{"compound": "olivine-type Mg₂GeSe₄", "system": "geometry optimized with r2SCAN", "method": "evGW0", "calculated band gap [eV]": 3.21, "measured": "band gap = 2.02 eV (orthorhombic, single crystal)"}
{"compound": "LiAl(PO4)(OH)", "space_group": "P-1", "system": "on the r2SCAN+D4 structure", "method": "DFT (r2SCAN)", "high-frequency relative permittivity": 2.64}
{"compound": "xenotime-type lutetium phosphate", "method": "HSEsol", "elastic constant C33 [GPa]": 410, "elastic constant C44 [GPa]": 87.4, "elastic constant C66 [GPa]": 23.2, "measured": "C33 = 382 GPa (Brillouin scattering), C44 = 84.6 GPa (Brillouin scattering), C66 = 21.7 GPa (Brillouin scattering)"}
{"compound": "wurtzite zinc oxide", "method": "vdW-DF2", "enthalpy of formation [eV atom⁻¹]": -1.66, "measured": "formation enthalpy = -83.2 kcal/mol (wurtzite)"}